Computed values

Crystal & Space group & Case & Theory & Remark & Result & experiment \\
\hline
YAu2 & I4/mmm & - & DFT-HSE06 & - & E_form -0.88 eV atom⁻¹ & formation enthalpy = -253.8 kJ/mol (high-temperature direct synthesis calorimetry) \\
KPb₂Cl₅ & P2₁/c & - & HSE06+D3 & it relaxed far from the starting structure & highest zone-center phonon frequency with LO-TO splitting 236 cm^-1 & - \\
orthopyroxene-type MnGeO₃ & - & - & r²SCANh & - & theoretical band gap 2.33 eV & - \\
half-Heusler MnIrSn & - & - & optB86b-vdW & in its own antiferromagnetic order & total magnetic moment per atom 0.00 μB/atom & - \\
ScAu₂ & I4/mmm & - & DFT-HSE06 & - & mean atomic volume 18.4 Å^3/atom & - \\
wolframite-type InNbO₄ & - & - & PBE0 & - & lattice parameter a 4.844 angstrom; unit-cell parameter b 5.789 angstrom; lattice parameter c 5.139 angstrom; interaxial angle β 91.10 ° & a = 4.836, b = 5.771, c = 5.144 Å (powder X-ray diffraction, on the paper's own axes) \\
cubic NiS₂ & - & - & vdW-DF2 & - & isotropic shear modulus 41.0 GPa; Young's modulus of a randomly oriented polycrystal 103 GPa; polycrystalline Poisson's ratio ν 0.252; elastic constant C11 114 GPa; elastic constant C12 46.7 GPa; elastic constant C13 46.7 GPa & - \\
1T-SnS₂ & - & - & LAK & - & lattice parameter a 3.719 angstrom; lattice parameter c 6.129 angstrom & a = 3.638, c = 5.88 Å (CdI2 (brucite) type, one-layer hexagonal, single crystal, 300 K, single-crystal X-ray diffraction) \\
TiBr₂ & P3̄m1 & - & DFT-PBE & - & mean atomic volume 29.2 Å^3/atom & - \\
Y₅Pb₃ & P6₃/mcm & - & DFT-HSE06 & - & lattice parameter a 9.018 angstrom; lattice parameter c 6.652 angstrom & - \\
α-Mg₃Sb₂ & - & - & AM05 & - & E_form -0.34 eV atom⁻¹ & formation enthalpy = -71.7 kcal/mol, or -0.622 eV/atom (298 K) \\
antifluorite Na₂Te & - & - & DFT-HSE06 & - & theoretical smallest direct band-gap energy Eg,dir 2.84 eV & - \\
B1 NaBr & - & - & DFT-PBE & - & isotropic shear modulus 11.3 GPa; Young's modulus of a randomly oriented polycrystal 28.4 GPa; polycrystalline Poisson's ratio ν 0.257; elastic constant C11 38.7 GPa; elastic constant C12 10.0 GPa; elastic constant C13 10.0 GPa & shear modulus = 11.6 GPa, Young's modulus = 28 GPa (cubic, 293 K, polycrystal average from single-crystal data), Poisson's ratio = 0.27 (single crystal, 300 K, isotropic average of handbook single-crystal elastic constants), C11 = 38.7 GPa (rock-salt, single crystal, 293 K), C12 = 9.86 GPa (NaCl structure, single crystal, 4.2 K, adiabatic) \\
RbOs₂O₆ beta-pyrochlore & - & - & DFT-PBEsol & - & mean atomic volume 14.3 Å^3/atom & volume = 14.34 Å³/atom (2 K, diffraction) \\
rutile SnO2 & P42/mnm & - & HSEsol & - & B0 224 GPa & bulk modulus = 212.3 GPa (single crystal, 298 K, ultrasonic pulse superposition) \\
zinc-blende MnS & - & - & DFT-HSE06 & - & lattice parameter a 5.616 angstrom & a = 5.611 Å (zincblende) \\
NaIn(TeO₃)₂ & Pbca & on the r2SCAN structure & GLLB-SC & - & theoretical smallest direct band-gap energy Eg,dir 5.14 eV & - \\
cubic BN & - & on the r2SCAN+D4 structure & DFT-r2SCAN & - & high-frequency dielectric constant ε∞ 4.45 & electronic permittivity = 4.5 (cubic, 300 K) \\
Na2IrO3 & C2/m & - & HSE06+D3 & - & highest zone-center phonon frequency with LO-TO splitting 645 cm^-1 & - \\
C-type La₂O₃ & - & - & RPBE & - & mean atomic volume 19.0 Å^3/atom & volume = 18.62 Å³/atom (diffraction) \\
Ca₄LaO(BO₃)₃ & Cm & - & PBE+D3 & - & E_form -3.05 eV atom⁻¹ & - \\
TaCl3 & C2/m & - & PBE+D3 & - & mean atomic volume 23.0 Å^3/atom & TaCl3 (Fd-3m): volume = 41.17 Å³/atom (diffraction) \\
vacancy-ordered double perovskite Cs₂TeI₆ & - & - & DFT-r2SCAN & - & lattice parameter a 11.897 angstrom & a = 11.709 Å (300 K, time-of-flight neutron powder diffraction) \\
wolframite-type MgWO₄ & - & - & r²SCAN, under hydrostatic pressure & - & B0 149 GPa & bulk modulus = 160 GPa (wolframite, powder, high-pressure x-ray diffraction) \\
NdB6 & Pm-3m & - & DFT (LDA) & - & lattice parameter a 4.077 angstrom & a = 4.11 Å (CaB6 type (D21)) \\
orthorhombic GdAlO₃ & - & - & DFT-HSE06 & - & B0 202 GPa & bulk modulus = 203 GPa (perovskite, isotropic aggregate) \\
gamma′-Fe₄N & Pm3̄m & - & PET-OMat (a learned potential that was trained on PBE), at its own relaxed structure and not DFT's & - & mean atomic volume 10.8 Å^3/atom & Fe4N (P-43m): volume = 10.89 Å³/atom (diffraction) \\
Mn₃Si & Fm3̄m & - & revTPSS & - & mean atomic volume 10.9 Å^3/atom & volume = 11.71 Å³/atom (diffraction) \\
B1 SrO & - & - & r²SCAN+rVV10 & - & isotropic shear modulus 61.4 GPa; Young's modulus of a randomly oriented polycrystal 152 GPa; polycrystalline Poisson's ratio ν 0.238; elastic constant C11 194 GPa; elastic constant C12 48.6 GPa; elastic constant C13 48.6 GPa & shear modulus = 58.1 GPa (298 K), Young's modulus = 143 GPa (cubic, 293 K, polycrystal average from single-crystal data), Poisson's ratio = 0.235 (isotropic average of measured elastic constants), C11 = 173 GPa, C12 = 46 GPa (298 K) \\
CuSO4 & Pnma & - & BLYP & - & E_form -0.98 eV atom⁻¹ & formation enthalpy = -184.36 kcal/mol (chalcocyanite) \\
B2 NiGa & - & - & DFT-PBEsol & - & E_form -0.41 eV atom⁻¹ & formation enthalpy = -89.81 kJ/mol, or -0.4654 eV/atom (powder, 298 K, direct synthesis calorimetry) \\
Zn3As2 & P42/nmc & - & optB88-vdW & - & mean atomic volume 21.1 Å^3/atom & volume = 20.33 Å³/atom (diffraction) \\